First-principles data

compound; space group; case; measured; theory; remark; result
CaLiPb intermetallic; #139; -; -; WC; -; lowest zone-center optical phonon frequency (negative if imaginary) 43.78 1/cm
Sr3Ag2Mg2P4; P-3m1; -2% biaxial strain in the (10-10) plane; -; DFT-r2SCAN; -; lowest zone-center optical phonon frequency (negative if imaginary) 58.96 1/cm
calcium gold antimonide (CaAuSb); #186; -1.2% [11̄00] uniaxial strain; -; PET-OMat-S (machine-learned potential); -; lowest zone-center optical phonon frequency (negative if imaginary) 44.44 1/cm
Pb₃CdSe₃Te; #160; -; -; DFT-HSE06; -; lowest zone-center optical phonon frequency (negative if imaginary) 26.79 1/cm
BaSrCu3O5; Amm2; -3% biaxial strain in the (001) plane; -; DFT-r2SCAN; -; lowest zone-center optical phonon frequency (negative if imaginary) 48.43 1/cm
CoCu₅ intermetallic; #123; in the unit cell of CoPt₅; -; MACE-MPA-0 (machine-learned potential); -; lowest zone-center optical phonon frequency (negative if imaginary) 54.67 1/cm
GaAlNP; P3m1; -; -; HISS; -; lowest zone-center optical phonon frequency (negative if imaginary) 78.31 1/cm
Cs₂MoO₂S₂; #15; biaxially strained by -3.6% in the (001) plane; -; DFT-PBEsol; -; "lowest zone-center optical phonon frequency (negative if imaginary) 25.01 1/cm; mean electronic dielectric constant ε_∞ 3.602; polarization-averaged long-wavelength refractive index 1.898"
Ca₂SiO₄; #70; -; -; PBE0+SOC; -; lowest zone-center optical phonon frequency (negative if imaginary) 116.7 1/cm
SnSiC; P-3m1; -; -; DFT-HSE06; -; lowest zone-center optical phonon frequency (negative if imaginary) 82.10 1/cm
BaO; P63/m; -; BaO (Fm-3m): thermal conductivity = 3 W/(m K) (300 K, experimental value quoted from Landolt-Börnstein), thermal conductivity = 2.3 W/(m K) (300 K), thermal conductivity = 3 W/(m K) (ceramic, 298 K); DFT-PBEsol; -; "lowest zone-center optical phonon frequency (negative if imaginary) 37.60 1/cm; directionally averaged lattice thermal conductivity κ_L at 300 K 2.687 W/m·K; lattice thermal conductivity perpendicular to the c axis at 300 K 1.668 W/m·K; phonon thermal conductivity along the c-axis at 300 K 4.726 W/m·K; average κ_L at 300 K (isotopically pure) 2.693 W/m·K"
Ru; -; -; -; EAM (force field); -; lowest zone-center optical phonon frequency (negative if imaginary) 159.4 1/cm
Y2SbTe; P4/mmm; on the lattice of In2SbTe; -; DFT-r2SCAN; -; "lowest zone-center optical phonon frequency (negative if imaginary) 58.50 1/cm; ab-plane electron-phonon resistivity at 300 K 24.39 μΩ·cm; phonon resistivity ρ_ph parallel to c at T = 300 K 19.41 μΩ·cm; EPC constant λ 0.308; mean free path l_e of conduction electrons at 300 K 9.036 nm"
HfAlC2; P4/mmm; -; -; DFT-r2SCAN; -; lowest zone-center optical phonon frequency (negative if imaginary) 190.5 1/cm
V₂Co intermetallic; #69; -; -; PET-OMat-S (machine-learned potential); doubtful: it relaxed to a cell whose proportions differ from the given one's by over 8%; lowest zone-center optical phonon frequency (negative if imaginary) 142.7 1/cm
potassium zinc fluoride (K₃ZnF₆); #2; biaxially strained by -1.5% in the (001) plane; -; PET-MAD-S 1.6 (machine-learned potential); -; lowest zone-center optical phonon frequency (negative if imaginary) 66.67 1/cm
RuRhInSn intermetallic; #216; -; -; DFT-HSE06; -; lowest zone-center optical phonon frequency (negative if imaginary) 157.9 1/cm
ScIr₂Ga intermetallic; #225; (110)-plane biaxial strain: +2%, cell clamped out of plane; -; DFT-r2SCAN; -; lowest zone-center optical phonon frequency (negative if imaginary) 139.8 1/cm
rock-salt CdS; Fm-3m; +1% biaxial strain in the (110) plane, other dimensions held; -; DFT-HSE06; -; lowest zone-center optical phonon frequency (negative if imaginary) 104.8 1/cm
Si7C; Amm2; +2.25% shear strain between [100] and [001]; -; MACE-MPA-0 (machine-learned potential); -; lowest zone-center optical phonon frequency (negative if imaginary) 104.0 1/cm
LaAgIn₂ intermetallic; #160; -; -; DFT-PBEsol; -; lowest zone-center optical phonon frequency (negative if imaginary) 82.02 1/cm
FeCoAl₂ intermetallic; #225; -; -; BEEF-vdW; -; lowest zone-center optical phonon frequency (negative if imaginary) 241.3 1/cm
RbAgC2; P4/mmm; -; -; DFT-PBEsol; -; lowest zone-center optical phonon frequency (negative if imaginary) 41.61 1/cm
Pd3Si; Pm-3m; on the lattice of Ni3Si; -; DFT-HSE06; -; lowest zone-center optical phonon frequency (negative if imaginary) 233.1 1/cm
mercury zinc sulfide (HgZn₂S₃); #160; -; -; Stillinger-Weber (force field); -; lowest zone-center optical phonon frequency (negative if imaginary) 56.26 1/cm
Ag₅Al intermetallic; #123; +0.75% [100] uniaxial strain; -; DFT-r2SCAN; -; lowest zone-center optical phonon frequency (negative if imaginary) 55.50 1/cm
barium magnesium lead sulfide (BaMg₂Pb₃S₆); #12; -; -; MACE-MPA-0+D3(BJ) (machine-learned potential); -; lowest zone-center optical phonon frequency (negative if imaginary) 35.71 1/cm
Ag₂RaSiS₄; #121; -; -; DFT-r2SCAN; -; "lowest zone-center optical phonon frequency (negative if imaginary) 17.68 1/cm; mean electronic dielectric constant ε_∞ 5.551; polarization-averaged long-wavelength refractive index 2.356; double refraction (n_e − n_o) -0.168"
In2PbF4; I4/mmm; -; -; DFT (LDA); -; lowest zone-center optical phonon frequency (negative if imaginary) 61.96 1/cm
AgAlSnS4; I-4; -; -; DFT (LDA); -; lowest zone-center optical phonon frequency (negative if imaginary) 63.71 1/cm
LuZr3Al8; P3m1; -; -; PET-OMat-S (machine-learned potential); -; lowest zone-center optical phonon frequency (negative if imaginary) 104.7 1/cm
zinc hafnium nitride (ZnHfN₂); #166; -; -; PET-OMat-S (machine-learned potential); -; lowest zone-center optical phonon frequency (negative if imaginary) 98.35 1/cm